Computed values

compound & space group & functional & calculated bandgap energy [eV] & experiment \\
\hline
orthorhombic CaCuScS$_3$ & Cmcm & DFT-HSE06 & 1.87 & - \\
monoclinic ZrSeS$_2$ & Pm & HSE06+D3 & 1.23 & - \\
monoclinic Tl$_3$InMo$_2$O$_8$ & C2 & DFT-HSE06 & 3.15 & - \\
rhabdophane-type YPO$_4$ & - & DFT-HSE06 & 7.26 & YPO4 (I41/amd): optical gap 8.55 eV (powder, 7 K, exciton peak in VUV luminescence excitation spectrum) \\
Sr(N3)2 & R-3m & DFT-HSE06 & 5.54 & - \\
tetragonal Cs$_2$NaBiCl$_6$ & I4/m & DFT-HSE06 & 4.72 & Cs2NaBiCl6 (Fm-3m): optical gap 3.42 eV (UV-vis absorption) \\
cubic Tl$_4$CdBr$_6$ & Im$\bar{3}$m & r2SCAN+rVV10 & 2.90 & - \\
Na2BaMg(PO4)2 & P-3m1 & DFT-HSE06 & 6.83 & - \\
trigonal CaMgZnP$_2$ & P3m1 & DFT-HSE06 & 1.92 & - \\
hexagonal Tl$_2$Bi & P$\bar{6}$2m & DFT-r2SCAN & 0.00 & - \\
rhombohedral AuScSe$_2$ & R$\bar{3}$m & r2SCAN+rVV10 & 0.85 & - \\
demicheleite-(Br) (BiSBr) & - & DFT-HSE06 & 2.67 & optical gap 1.96 eV (optical absorption) \\